Computed values

AlB2-type terbium diboride; HSEsol; lattice constant a 3.279 Å; lattice constant c 3.861 Å; vs observed: a = 3.296, c = 3.889 Å (diffraction)
Heusler Fe₂MnSi; PBE+D3; lattice constant a 5.540 Å; vs observed: a = 5.664 Å (L2_1 full Heusler, 300 K, powder XRD)
kagome-staircase nickel orthovanadate; optB86b-vdW; lattice constant a 5.863 Å; lattice constant b 11.388 Å; lattice constant c 8.177 Å; vs observed: a = 5.934, b = 11.383, c = 8.238 Å (299 K, diffraction, on the paper's own axes)
ScCo2 in Fd-3m; vdW-DF-cx; lattice constant a 6.792 Å; vs observed: a = 6.921 Å (C15 Cu2Mg type)
GdRh₂Si₂ in I4/mmm, tetragonal; vdW-DF3-opt2; lattice constant a 4.050 Å; lattice constant c 10.006 Å; vs observed: a = 4.042, c = 9.986 Å (ThCr2Si2-type tetragonal, powder X-ray diffraction)
BaV6O11 in P63/mmc; GGA-PBE; lattice constant a 5.831 Å; lattice constant c 13.313 Å
cubic dimagnesium germanide; RPBE; lattice constant a 6.483 Å; vs observed: a = 6.38 Å (300 K)
orthorhombic silicon(IV) sulfide; r²SCAN; lattice constant a 5.802 Å; lattice constant b 9.904 Å; lattice constant c 5.545 Å; vs observed: a = 5.564 Å (structure determination, on the paper's own axes)
Pd₂In₃ in P3̄m1, trigonal; rVV10; lattice constant a 4.640 Å; lattice constant c 5.681 Å; vs observed: a = 4.537, c = 5.508 Å
Sr2CaWO6 in P21/c; r2SCAN0; lattice constant a 5.735 Å; lattice constant b 5.844 Å; lattice constant c 9.982 Å; cell angle β 125.23 degrees; vs observed: a = 5.77, b = 5.854 Å (powder X-ray diffraction, on the paper's own axes)
LaNi₁₂B₆ in Cmc2₁, orthorhombic; r2SCAN0; lattice constant a 9.446 Å; lattice constant b 7.333 Å; lattice constant c 10.980 Å; vs observed: a = 9.598, b = 7.414, c = 11.075 Å (diffraction, on the paper's own axes)
vacancy-ordered double perovskite Cs2TeBr6 in Fm-3m; r2SCAN0; lattice constant a 11.034 Å; vs observed: a = 10.873 Å (diffraction)
Pt₂B in P6₃/mmc, hexagonal; GGA-PBE; lattice constant a 2.941 Å; lattice constant c 10.417 Å
Li₂CdGeS₄ in Pmn2₁, orthorhombic; LAK; lattice constant a 7.874 Å; lattice constant b 6.867 Å; lattice constant c 6.452 Å; vs observed: a = 7.737, b = 6.85, c = 6.369 Å (296 K, diffraction, on the paper's own axes)
Heusler Co2TiAl in Fm-3m; revTPSS; lattice constant a 5.771 Å; vs observed: a = 5.847 Å (L2_1 (Heusler))
α-titanium aluminium carbide 312; optB86b-vdW; lattice constant a 3.066 Å; lattice constant c 18.562 Å; vs observed: a = 3.075, c = 18.578 Å (312 MAX phase)